Within PBEsol, tetragonal ordered Mg$_{0.5}$Cd$_{0.5}$S (P-4m2, no. 115) is found to have an average volume per atom of 23.6 Å³ per atom.
Within PET-OMat-S (machine-learned potential), tetragonal Sc$_{2}$S (P4/nmm, no. 129) is found to have a minimum optical phonon frequency ω$_{min}$ at the Γ point (imaginary modes negative) of 91.02 cm-1.
trigonal Ba$_{3}$Mg$_{2}$Cu$_{2}$As$_{4}$ (P-3m1, no. 164) was studied in HISS, where its CBM effective mass equals 0.70 m_e.
Within HSE06, monoclinic lutetium pyrosilicate (Lu$_{2}$Si$_{2}$O$_{7}$) (C2/m, no. 12) (+3% biaxial strain parallel to (100), zero out-of-plane strain) is found to have a calculated E$_{g}$^dir of 6.295 eV. Experimentally, unstrained Lu2Si2O7 (C2/m) has an optical gap of 7.15 eV (10 K, exciton peak in synchrotron VUV luminescence excitation).
Within MACE-MPA-0+D3(BJ) (machine-learned potential), monoclinic dicopper tin trisulfide (Cu$_{2}$SnS$_{3}$) (Cc, no. 9) (remark: without LO-TO splitting) is found to have a maximum zone-center phonon frequency (no LO-TO splitting) of 349 cm-1.
monoclinic CsRbNa$_{2}$Cd$_{2}$O$_{4}$ (Cm, no. 8) was studied in LDA, where its average volume per atom equals 18.0 Å³ per atom.
SrCa2F6 (P-31m) (-0.8% biaxial strain in the (0001) plane) was studied in GLLB-SC, where its calculated energy gap equals 12.96 eV.
Within r2SCAN, CsRb4AgO2Te (P4/mmm) is found to have a static ε$_{r}$ of 7.7.
cotunnite-type magnesium hydride was studied in r2SCAN, where its minimum optical phonon frequency ω$_{min}$ at the Γ point (imaginary modes negative) equals 130.2 cm-1.
trigonal Hg$_{6}$S$_{3}$Se$_{2}$Te (P3m1, no. 156) was studied in MACE-MPA-0 (machine-learned potential) (remark: without LO-TO splitting), where its maximum zone-center phonon frequency (no LO-TO splitting) equals 241 cm-1.
monoclinic BaSrTiTe$_{2}$Se$_{2}$ (P2$_{1}$, no. 4) was studied in PBEsol, where its average volume per atom equals 32.5 Å³ per atom.
Within MACE-MPA-0 (machine-learned potential), tetragonal Ba$_{2}$Cd$_{2}$P$_{2}$O (I4/mmm, no. 139) is found to have a formation enthalpy of -0.89 eV/atom.
Within PBEsol, monoclinic ordered Si$_{0.5}$Ge$_{0.5}$O$_{2}$ (C2/c, no. 15) is found to have an ω$_{max}$(Γ) of the simulation cell of 1101 cm-1 and a mixing energy relative to SiO$_{2}$ and GeO$_{2}$ in the C2/c structure of 14.24 meV per atom.
orthorhombic AlBN$_{2}$ (Pmn2$_{1}$, no. 31) (biaxial ε$_{∥}$ = +3%, (100) plane) was studied in r2SCAN, where its calculated energy gap equals 4.37 eV.
Ti3Co2Cu (P4/mmm) (+3% biaxial strain in the (001) plane, other dimensions held) was studied in r2SCAN (remark: doubtful), where its density of electronic states g(E) within roughly 0.2 eV on either side of the Fermi level equals 0.618 states/eV per atom, its near-E$_{F}$ spin polarization equals 31.36 %, its largest atomic spin magnetic moment equals 1.594 μB, its E$_{strain}$ equals 24.01 meV per atom and its average in-plane normal stress (+ tensile, − compressive) equals 8.864 GPa.
Within HSE06, orthorhombic Mg$_{3}$CdIn$_{2}$Bi$_{2}$ (Fmmm, no. 69) is found to have a formation enthalpy of -0.09 eV/atom.
Within LDA, tetragonal AgCu$_{2}$SbTe$_{4}$ (I-42m, no. 121) is found to have a density of electronic states g(E) within roughly 0.2 eV on either side of the Fermi level of 0.246 states/eV per atom.
Within GFN1-xTB (tight binding), β-tungsten (uniaxial strain ε = +1% along [110]) is found to have an E$_{strain}$ of 0.616 meV per atom and an axial stress under uniaxial loading (tensile positive) of 1.151 GPa.
Within evGW0@r²SCAN, tetragonal AuGaI$_{4}$ (I-4, no. 82) (fixed AgGaI$_{4}$ cell) is found to have a calculated E$_{g}$^dir of 3.679 eV.
Within PBEsol+D3, rutile tin dioxide is found to have an average volume per atom of 12.0 Å³ per atom. Measurements on SnO2 (P42/mnm) find a volume of 11.91 Å³/atom (diffraction).
chalcopyrite silver indium selenide (uniaxial strain ε = -1.5% along [110]) was studied in PET-OMAD-S (machine-learned potential) (remark: without LO-TO splitting), where its maximum zone-center phonon frequency (no LO-TO splitting) equals 202 cm-1. When unstrained AgInSe2 (I-42d) is measured, the highest zone-centre phonon is 219 cm⁻¹ (single crystal, polarised far-infrared reflectivity at room temperature).
Within PBEsol, rhombohedral Pt$_{2}$Cu$_{3}$ (R-3m, no. 166) (biaxial ε$_{∥}$ = -1.2%, (0001) plane) is found to have an average volume per atom of 12.9 Å³ per atom.
Within SevenNet-l3i5 (machine-learned potential), rhombohedral Mg$_{3}$Ti$_{2}$ (R-3m, no. 166) (remark: without LO-TO splitting) is found to have a maximum zone-center phonon frequency (no LO-TO splitting) of 246 cm-1.
monoclinic Ca$_{6}$SeTe$_{2}$S$_{3}$ (C2, no. 5) was studied in r2SCAN, where its formation enthalpy equals -2.21 eV/atom.
tetragonal CuScCl$_{4}$ (I-4, no. 82) was studied in PET-OMAD-S (machine-learned potential) (remark: without LO-TO splitting), where its maximum zone-center phonon frequency (no LO-TO splitting) equals 369 cm-1.
Ba4AuZn (P4/mmm) (on the lattice of Ba4CuZn) was studied in r2SCAN, where its minimum optical phonon frequency ω$_{min}$ at the Γ point (imaginary modes negative) equals 18.27 cm-1.
rhombohedral NaRhTe$_{2}$ (R-3m, no. 166) was studied in HSE06, where its calculated energy gap equals 0.71 eV.
hexagonal PbCdSSe (P6$_{3}$mc, no. 186) was studied in AM05, where its average volume per atom equals 31.8 Å³ per atom.
Within PBEsol, Ba2Mg2P2O (I4/mmm) (remark: without LO-TO splitting) is found to have a maximum zone-center phonon frequency (no LO-TO splitting) of 391 cm-1.
rhombohedral BaTaP$_{2}$ (R-3m, no. 166) was studied in r²SCAN+SOC, where its average volume per atom equals 22.4 Å³ per atom.
orthorhombic NiSi$_{2}$P$_{3}$ (Imm2, no. 44) was studied in PBEsol, where its dimensionless electron–phonon coupling λ$_{el}$-ph equals 0.216 and its electron mean free path (EMFP) at 300 K equals 12.53 nm.
scheelite scandium vanadate (biaxial ε$_{∥}$ = +0.75%, (001) plane) was studied in evGW0@r²SCAN, where its calculated E$_{g}$^dir equals 4.549 eV. Measurements on unstrained ScVO4 (I41/amd) find an optical gap of 3.49 eV (77 K, lowest band of the luminescence excitation spectrum).